Calculated properties

Q: What does CHGNet 0.3.0 (machine-learned potential) give for Pb4CdSTe4 (R-3m) (at 6 GPa)?
A: The volume is 28.8 Å³ per atom.

Q: What does optB88-vdW give for Y2PdAg (P4/mmm) (biaxial ε∥ = -2%, (110) plane)?
A: The volume is 22.3 Å³ per atom.

Q: What does GAM give for Ni3ZnAl2 (P4/mmm)?
A: The volume is 12.1 Å³ per atom.

Q: What does GFN1-xTB (tight binding) give for SiSn (Pnnm)?
A: The volume is 27.2 Å³ per atom.

Q: What does HSE06 hybrid DFT give for BeZn4Se2Te3 (Cm) (under 1 GPa pressure)?
A: The volume is 24.7 Å³ per atom.

Task: estimate the r2SCAN meta-GGA result for Ge3SeTe2 (P3m1).
Answer: volume 26.5 Å³ per atom

Q: What does PET-OMAD-S (machine-learned potential) give for W3Ti (P4/mmm)?
A: The volume is 15.5 Å³ per atom.

Task: estimate the DFT (PBEsol) result for AgCuHgGeTe4 (I-4).
Answer: volume 29.5 Å³ per atom

Q: What does Stillinger-Weber (force field) give for Hg2Zn4SeTe5 (P3m1)?
A: The volume is 29.2 Å³ per atom.

Q: What does AM05 give for ZrNi6Al (P4/mmm) (under 16 GPa pressure)?
A: The volume is 10.9 Å³ per atom.

Task: estimate the SevenNet-0 (machine-learned potential) result for Hf2CN (P4/nmm).
Answer: volume 12.1 Å³ per atom

Q: What does DFT (PBEsol) give for CaY2Au3 (P4/mmm)?
A: The volume is 22.6 Å³ per atom.

Q: What does r²SCAN+SOC give for MgYAlGe2 (P3m1)?
A: The volume is 21.8 Å³ per atom.

Task: estimate the r2SCAN meta-GGA result for SiC (P4_2/mnm).
Answer: volume 10.7 Å³ per atom
Experiment gives SiC (R3m) a volume of 10.36 Å³/atom (diffraction).

Task: estimate the DFT (PBEsol) result for A15 Cr3Pt.
Answer: volume 12.3 Å³ per atom
As measured, it has a volume of 13.08 Å³/atom (diffraction).

Q: What does PET-OMAD-S (machine-learned potential) give for Y2ScSi6 (P6/mmm)?
A: The volume is 17.9 Å³ per atom.

Task: estimate the PET-OMat-S+D3(BJ) (machine-learned potential) result for Mg2AgInSe4 (I-42m).
Answer: volume 26.7 Å³ per atom

Task: estimate the r²SCAN+SOC result for HfTi5N6 (P-6m2).
Answer: volume 9.8 Å³ per atom

Q: What does r²SCAN+D3(BJ) give for SnGeSe4 (C2/m) (biaxial ε∥ = +0.75%, (100) plane)?
A: The volume is 24.8 Å³ per atom.

Task: estimate the vdW-DF3-opt2 result for Mg4S2SeTe (I-42m).
Answer: volume 26.1 Å³ per atom

Task: estimate the HISS result for LaHS2 (P2_1/m) (uniaxial [100] strain of -1%).
Answer: volume 22.2 Å³ per atom

Task: estimate the SevenNet-0+D3(BJ) (machine-learned potential) result for Ca2AlSbO6 (C2/m).
Answer: volume 11.1 Å³ per atom

Q: What does DFT-LDA give for ZnMg3 (P-6m2)?
A: The volume is 19.4 Å³ per atom.

Task: estimate the r2SCAN meta-GGA result for Mg2Cd2STe3 (Cm) (under 1 GPa pressure).
Answer: volume 30.9 Å³ per atom